Q: What does HSE12s give for FeAlO4 (space group P2_1/c) (remark: not the ground state)?
A: The mean atomic volume is 9 Å3/atom.

Task: estimate the r2SCAN meta-GGA result for HfAu (space group P4/nmm) (remark: without LO-TO splitting).
Answer: highest-frequency Γ mode without LO–TO splitting 162 1/cm

Q: What does HSE06 hybrid DFT give for Ag2CO3 (space group P2_1/m) (-0.75% (010) biaxial strain)?
A: The frequency of the lowest Γ-point optical mode (negative values denote imaginary frequencies) is 19.86 1/cm.

Task: estimate the PET-MAD-S 1.6 (machine-learned potential) result for La2Pt4ZnAg3 (space group C222).
Answer: vt (polycrystal) 1.467 km/s and Debye temperature from elastic wave velocities 180.6 K

Q: What does DFT (PBEsol) give for ordered ScIn0.5Ga0.5O3 (space group P-3m1)?
A: The C13 is 85.68 GPa, the C33 is 264.6 GPa, the C44 is 63.40 GPa, the isotropic Poisson ratio (VRH) is 0.379, the longitudinal acoustic velocity (polycrystalline average) is 6.700 km/s and the vt (polycrystal) is 2.958 km/s.

Q: What does r²SCAN+D3(BJ) give for NiO2 (space group P6_3mc) (+1.5% (0001) biaxial strain, out-of-plane dimension fixed)?
A: The frequency of the lowest Γ-point optical mode (negative values denote imaginary frequencies) is 33.59 1/cm.

Q: What does DFT (PBEsol) give for NiPtF6 (space group R-3) (+1.5% biaxial strain in the (10-10) plane)?
A: The mean atomic volume is 12 Å3/atom.
As measured, unstrained NiPtF6 (R-3) has a volume of 12.00 Å³/atom (diffraction).

Task: estimate the HSE06 hybrid DFT result for HfV2WO10 (space group P4).
Answer: theoretical energy gap 2.5 eV